Calculations on o-HfO2 in Pca2_1 with DFT-r2SCAN yield an atomic volume of 11.1 Å³/atom. When HfO2 (P21/c) is measured, the volume is 11.53 Å³/atom (diffraction).

Calculations on TiMnFe2 in P4/mmm with MACE-MPA-0 (machine-learned potential) yield a VRH shear modulus G of 73.81 GPa, a VRH Young's modulus of 191.7 GPa, an elastic constant C11 of 257.2 GPa, an elastic constant C12 of 92.83 GPa, an elastic constant C13 of 128.6 GPa and an elastic constant C33 of 214.1 GPa.